DFT results

crystal & symmetry & system & theory & remark & calculated band gap E$_g$ [eV] & experiment \\
\hline
KO$_3$Cl phase II & R3m & (11$\bar{2}$0) surface plane, 14.3 Å film & r2SCAN+D3(BJ) & - & 5.64 & bulk KO3Cl (P21/m): band gap = 8.0 eV (reflection and photoemission yield spectra) \\
w-BN & - & - & HSE06 hybrid DFT & - & 6.53 & BN (phase not stated): band gap = 5.9 eV (298 K) \\
CsCl-type LiPd & Pm-3m & (110) surface, 8.3 Å film & DFT (PBE) & - & 0.00 & - \\
In2Sc3AlN6 & Cm & - & DFT (PBE) & - & 1.03 & - \\
tetragonal Zr$_4$CP$_4$ & I4/mmm & (100) surface plane, 4.6 Å film & HSE06+D3(BJ) & - & 1.15 & - \\
marcasite CrSb$_2$ & - & (010) surface plane, 3.4 Å film & r2SCAN meta-GGA & not the ground state & 0.00 & bulk CrSb2 (Pnnm): band gap = 0.14 eV (200 to 260 K, thermal gap, resistivity versus temperature) \\
orthorhombic HfGeO$_4$ & F222 & - & DFT (PBE) & - & 2.76 & - \\
Nb4SeSTe6 & - & sheet & r2SCAN meta-GGA & - & 0.00 & - \\
orthorhombic GaIn$_2$P$_3$ & Imm2 & (100) surface plane, 4.0 Å film & HSE06@PBE & - & 2.43 & - \\
monoclinic AlNO$_4$ & P2$_1$ & (100) surface plane, 11.6 Å film & HSE06 hybrid DFT & - & 3.80 & - \\
monoclinic AlPO$_4$ & P2$_1$ & (001) surface plane, 4.5 Å film & DFT (PBEsol) & - & 5.62 & bulk AlPO4 (phase not stated): optical gap = 8.1 eV \\
AlGa3H12 & R-3m & - & DFT (PBE) & - & 0.74 & - \\
orthorhombic TlI & Cmcm & 2D sheet, 3 layers & rev-vdW-DF2 & - & 2.15 & bulk TlI (Cmcm): band gap = 2.8 eV \\
monoclinic SnGe$_7$Se$_5$Te$_2$S & Pm & - & HSE06@PBE & - & 0.98 & - \\
Ga2O3 & - & (100) film, about 12 Å thick, with In for the outermost Ga & DFT-LDA & - & 2.10 & - \\
Ag & - & (001)-oriented film, about 8 Å thick, with Pd for the outermost Ag & WC & - & 0.00 & - \\